First-principles data

2H-SiC (P63mc), (11-20) surface, 9.2 Å film, hydrogen-capped
functional: r²SCAN
electron affinity: 2.01 eV

HfSn2SSe5 (Cm, monoclinic), 2D form, 1 layer
functional: PBE+D3(BJ)
cleavage energy E_cl: 0.35 J/m^2

6H-ZnS (10-10) (P6_3mc, hexagonal), 11.1 Å film
functional: r2SCAN+D3(BJ)-ATM
valence band maximum below the vacuum level: 5.37 eV
experiment: ZnS (phase not stated): ionisation energy 7.6 eV

TiHfCN (R3m, rhombohedral)
functional: r²SCAN
average volume per atom: 11.0 A^3/atom

ordered ScGa0.5Al0.5O3 (Cm, monoclinic), magnesium dopant on a scandium site (4-fold site), 25% Mg
functional: r²SCAN
total spin moment m_s of the cell: 1 Bohr magnetons
maximum spin magnetic moment on a single atom: 0.624 Bohr magnetons

pyrochlore Bi2Sn2O7 (Fd-3m)
functional: PBE
cell length a: 10.75 Å
mass density: 8.206 g cm⁻³
⟨d_NN⟩: 2.159 Å
mean separation ⟨d⟩ between tin and its 6 closest neighbors: 2.095 Å

WSTe (P-6m2, hexagonal), neutral tungsten vacancy (next to 6 Te), 36-atom cell
functional: r2SCAN+rVV10
remark: doubtful
total spin moment m_s of the cell: 0.345 Bohr magnetons
maximum spin magnetic moment on a single atom: 0.032 Bohr magnetons

indium aluminum phosphide In2AlP3 (Imm2, orthorhombic), (0 1 0) slab, 12.2 Å film
functional: PBEsol
surface formation energy: 0.71 J/m^2

rock-salt PbS (Fm-3m), (001) surface, 11.7 Å film
functional: PBE
remark: doubtful: it includes the strain energy of another functional's geometry
surface formation energy: 0.21 J/m^2

TiWTaC3 (Pm), neutral Ti vacancy (site 1 of 2), 24-atom cell
functional: PBE
mean outward NN displacement Δr around the defect: 0.020 Å
maximum host-atom displacement Δr_max: 0.138 Å

KNa2SbS4 (I-42m), (001) surface, 3.9 Å film
functional: PET-OMat-S (machine-learned potential)
surface formation energy: 0.15 J/m^2

intermetallic TiMo (0 1 0) (Cmmm, orthorhombic), 4.6 Å film
functional: PBEsol
remark: doubtful: it includes the strain energy of another functional's geometry
surface formation energy: 2.49 J/m^2

4H-Ge
functional: r²SCAN
cell length a: 4.006 Å
c-axis length: 13.15 Å
mass density: 5.279 g cm⁻³
⟨d_NN⟩: 2.453 Å
minimum pair distance r_min (H atoms omitted): 2.452 Å
experiment: a = 3.99, c = 13.107 Å (4-layer polytype, powder X-ray diffraction refinement); Ge (diamond, Fd-3m): density 5.32 g/cm³ (298 K)

thallium tin chloride Tl2SnCl6 (I4/mmm, tetragonal)
functional: r²SCAN
average volume per atom: 28.0 A^3/atom
experiment: Tl2SnCl6 (Fm-3m): volume 27.53 Å³/atom (diffraction)

ordered AlSe0.75S0.25 (P3m1, trigonal), silicon dopant on an aluminum site (site 2 of 4), 1 in 16
functional: PBE+D3(BJ)
remark: doubtful
total spin moment m_s of the cell: 0.109 Bohr magnetons
maximum spin magnetic moment on a single atom: 0.004 Bohr magnetons

YScSiO5 (C2, monoclinic), chlorine dopant on an oxygen site (site 3 of 10), 1 in 20
functional: r²SCAN
theoretical largest gap near E_F: 4.498 eV
theoretical HOMO-LUMO energy gap ΔE_HL: 0.625 eV

ordered Na0.5Li0.5BiO3 (R32, rhombohedral)
functional: PBEsol
remark: doubtful
hole effective mass (harmonic mean over directions): 3.787 m₀

2-MnP4 (0 1 0), 10.8 Å film
functional: PBE
remark: doubtful
WF: 5.22 eV

Pb2SeTe (P-1)
functional: LDA
theoretical largest gap near E_F: 0.376 eV
theoretical HOMO-LUMO energy gap ΔE_HL: 0.376 eV
experiment: PbSe0.5Te0.5 (alloy, Fm-3m): band gap 0.3 eV (300 K, optical gap)

bcc Fe (1 1 1), 4.9 Å film
functional: PBEsol
DOS near E_F (about ±0.2 eV): 1.062 states/eV per atom
spin polarization around the Fermi energy: -50.26 %
maximum spin magnetic moment on a single atom: 2.862 Bohr magnetons

tantalum niobium carbide TaNbC (P3m1, trigonal)
functional: PBE
DOS near E_F (about ±0.4 eV): 0.379 states/eV per atom

1T-NiTe2 (10-10), 10.0 Å film
functional: LDA
remark: doubtful: it includes the strain energy of another functional's geometry
surface formation energy: 0.80 J/m^2

magnesium titanium tantalum oxide MgTiTa2O8 (P2, monoclinic), niobium dopant on a tantalum site (6-fold site), 1 in 4
functional: HSE06
theoretical largest gap near E_F: 4.298 eV
theoretical HOMO-LUMO energy gap ΔE_HL: 4.298 eV

Pb3SeTe2 (0 0 1) (Immm, orthorhombic), 20.1 Å film
functional: PBEsol
valence band maximum below the vacuum level: 4.54 eV

HfGeSn4N8 (Pm, monoclinic)
functional: PBEsol
average electron effective mass: 0.17 m₀

intermetallic LiZn (0 0 1) (Fd-3m, cubic), 7.4 Å film
functional: rSCAN
remark: doubtful: it includes the strain energy of another functional's geometry
surface formation energy: 0.89 J/m^2

Na3AsS4 (0 0 1) (I-43m, cubic), 17.5 Å film
functional: HSE06@PBE
theoretical lowest direct bandgap: 2.685 eV

ordered NiCl1.5Br0.5 (C2/m, monoclinic), 2D form, 1 layer
functional: rev-vdW-DF2
maximum spin magnetic moment on a single atom: 1.425 Bohr magnetons

W5Mo (Cmmm), (010) surface, 4.5 Å film
functional: PBEsol
DOS near E_F (about ±0.2 eV): 1.027 states/eV per atom

IrAl3 (Pm-3m), (111) surface, 8.9 Å film
functional: PBEsol
remark: doubtful: the k-mesh, or the interpolation on it, may be too coarse
DOS near E_F (about ±0.2 eV): 0.306 states/eV per atom

intermetallic Ni2Al5 (1 0 0) (C2/m, monoclinic), 4.4 Å film
functional: r²SCAN
remark: doubtful: it includes the strain energy of another functional's geometry
surface formation energy: 1.26 J/m^2

ordered In0.75Ga0.25Te0.5Se0.5 (C2, monoclinic)
functional: MACE-MPA-0 (machine-learned potential)
average volume per atom: 31.9 A^3/atom